Calculated properties

## MgIn2S4 in I41/amd, Ag substituting for Mg, 1 in 4
PBEsol results
calculated widest band gap in the vicinity of the Fermi level: 1.538 eV
calculated energy gap between occupied and unoccupied states: 0.000 eV

## Mg2CdZnO4 in R-3m, neutral Zn vacancy, 32-atom cell
PBEsol results
calculated widest band gap in the vicinity of the Fermi level: 1.719 eV
calculated energy gap between occupied and unoccupied states: 0.000 eV

## monoclinic ordered Ge0.5Si0.5O2 in P2_1/c
r²SCAN+rVV10 results
calculated widest band gap in the vicinity of the Fermi level: 3.399 eV
calculated energy gap between occupied and unoccupied states: 3.399 eV

## MgCdZn2O4 in Pm, F substituting for O (next to 1 Cd, 2 Mg and 1 Zn), 25% F
r²SCAN+D3(BJ) results
calculated widest band gap in the vicinity of the Fermi level: 0.278 eV
calculated energy gap between occupied and unoccupied states: 0.000 eV

## orthorhombic TiHfPb2O6 in Pmm2, F_O defect (site 5 of 5), 8.33% F doping
PBE0 results
calculated widest band gap in the vicinity of the Fermi level: 3.036 eV
calculated energy gap between occupied and unoccupied states: 0.000 eV

## rorisite (CaFCl) in P4/nmm, Rb substituting for Ca, 1 in 8
r2SCAN results
calculated widest band gap in the vicinity of the Fermi level: 6.528 eV
calculated energy gap between occupied and unoccupied states: 0.000 eV

## monoclinic ordered Ge0.5Si2.5N4 in Pm, S_N defect (site 7 of 8), 1 of 16 replaced
PBEsol results
calculated widest band gap in the vicinity of the Fermi level: 2.514 eV
calculated energy gap between occupied and unoccupied states: 0.000 eV

## Al2PAs in P-4m2, Te substituting for P, 1 in 8
PBEsol results
calculated widest band gap in the vicinity of the Fermi level: 1.282 eV
calculated energy gap between occupied and unoccupied states: 0.000 eV

## ZrTiO4 in P21/m
PBEsol results
calculated widest band gap in the vicinity of the Fermi level: 3.445 eV
calculated energy gap between occupied and unoccupied states: 3.445 eV
observed: ZrTiO4 (alloy, Pbcn): band gap = 3.65 eV (diffuse reflectance at room temperature)

## stishovite (silicon dioxide), F_O defect, -3.6% biaxial strain in the (001) plane, 1/16 doping
PBE results
calculated widest band gap in the vicinity of the Fermi level: 4.730 eV
calculated energy gap between occupied and unoccupied states: 0.000 eV
observed: undoped SiO2 (P42/mnm): optical gap = 8.75 eV (single crystal, 290 K, optical absorption threshold)

## orthorhombic SnHf3O8 in Immm, V_O (q = 0) defect (site 1 of 3), 24-atom supercell
mBJ results
calculated widest band gap in the vicinity of the Fermi level: 3.402 eV
calculated energy gap between occupied and unoccupied states: 3.402 eV

## monoclinic Al2Ga3In3N8 in Cm
PBE0 results
calculated widest band gap in the vicinity of the Fermi level: 2.598 eV
calculated energy gap between occupied and unoccupied states: 2.598 eV

## monoclinic Ge9Si5 in Cm, Ge_Si (q = 0) defect (site 2 of 5), 42-atom supercell
GFN1-xTB (tight binding) results
calculated widest band gap in the vicinity of the Fermi level: 0.203 eV
calculated energy gap between occupied and unoccupied states: 0.203 eV

## triclinic TiSiN2O in P1, V_N (q = 0) defect (next to 1 Si and 2 Ti), 30-atom supercell
LDA results
calculated widest band gap in the vicinity of the Fermi level: 1.733 eV
calculated energy gap between occupied and unoccupied states: 0.216 eV

## TiSiO4 in C2, N substituting for O (site 5 of 5), 12.5% N
LDA results
calculated widest band gap in the vicinity of the Fermi level: 2.480 eV
calculated energy gap between occupied and unoccupied states: 0.000 eV

## La3YO6 in Pm, F substituting for O (site 6 of 6), 8.33% F
LDA results
calculated widest band gap in the vicinity of the Fermi level: 3.317 eV
calculated energy gap between occupied and unoccupied states: 0.000 eV